crystal; space group; case; experiment; functional; remark; formation energy from the elements [eV/atom]
TiHf2Si6; C222, no. 21; -; -; r²SCAN; doubtful: it includes the strain energy of another functional's geometry; -0.45
ScIrSi3; I4mm, no. 107; -; -; GGA-PBEsol; -; -0.68
Zn3CS; P3m1, no. 156; -; -; GGA-PBEsol; -; 0.23
CuZnO2; P-4m2; -; -; SevenNet-l3i5 (machine-learned potential); -; -0.89
Ga2PAs; P3m1, no. 156; P3m1 site ordering, fraction of unlike pairs = 33%; -; PET-OMat-S (machine-learned potential); -; -0.37
Al4P3As; Cm; -; -; r²SCAN; doubtful: it includes the strain energy of another functional's geometry; -0.72
Nb6BC3; Amm2, no. 38; -; -; PET-OMAD-S (machine-learned potential); -; -0.39
BaLaBiI8; C2; -; -; MACE-MPA-0 (machine-learned potential); -; -1.29
CoSi2; P6/mmm; -; CoSi2 (Fm-3m): formation enthalpy -98.7 kJ/mol (powder, 298 K, Knudsen effusion mass spectrometry); LDA; doubtful: it includes the strain energy of another functional's geometry; 0.27
ErZrC2; R-3m, no. 166; -; -; GGA-PBEsol; -; -0.42
Hf2SSeTe2; P3m1, no. 156; -; -; r2SCAN+rVV10; doubtful: it includes the strain energy of another functional's geometry; -1.11
Mg3InGaO6; R3m, no. 160; -; -; GGA-PBEsol; -; -2.33
MoCo2B4; Immm, no. 71; -; -; GGA-PBE; -; -0.41
Pd6MoSi6; P6/mmm; -; -; GGA-PBEsol; -; -0.34
SiSeCl2; C2/m, no. 12; -; -; PET-OMAD-S (machine-learned potential); doubtful: it includes the strain energy of another functional's geometry; -0.24
Sr4Nb2O9; P-3m1, no. 164; -; -; MACE-MPA-0 (machine-learned potential); -; -2.96
Sr4BiNbO8; C2/m, no. 12; -; -; GGA-PBEsol; doubtful: it includes the strain energy of another functional's geometry; -2.52
Pb2SnMg2S5; R3m, no. 160; -; -; LDA; -; -1.00
Pb2TiNbO6; Amm2, no. 38; -; -; GGA-PBEsol; -; -2.22
In3O4Cl; P4/mmm, no. 123; -; -; SCAN; doubtful: it includes the strain energy of another functional's geometry; -1.43
PdAuAgIn; R-3m; -; -; r²SCAN; doubtful: it includes the strain energy of another functional's geometry; -0.24
CaMg14Zr; P-6m2, no. 187; -; -; LDA; -; 0.03
CaHgSnSe3; P-6, no. 174; -; -; GGA-PBE; -; -0.59
ThGa2C; R-3m; -; -; r²SCAN; -; 0.02
Pt2CuAl2; P3m1, no. 156; -; -; MACE-MPA-0 (machine-learned potential); -; -0.70
InSb3Se6; -; sheet; -; PET-OMAD-S (machine-learned potential); -; -0.30
Ga4PSb3; Cm, no. 8; -; -; GGA-PBEsol; -; -0.13
Cs2HfMgBr6; P-3m1, no. 164; -; -; GGA-PBEsol; -; -1.53
Ba3Al2Si2; Immm, no. 71; -; -; vdW-DF-C09; -; -0.51
PdPt3Ge2Si2; Pm, no. 6; -; -; SevenNet-0 (machine-learned potential); -; -0.57
InSbSe2Te; R3m, no. 160; -; -; PBE+D3(BJ); -; -0.34
LiInPtSn; F-43m; -; -; WC; -; -0.48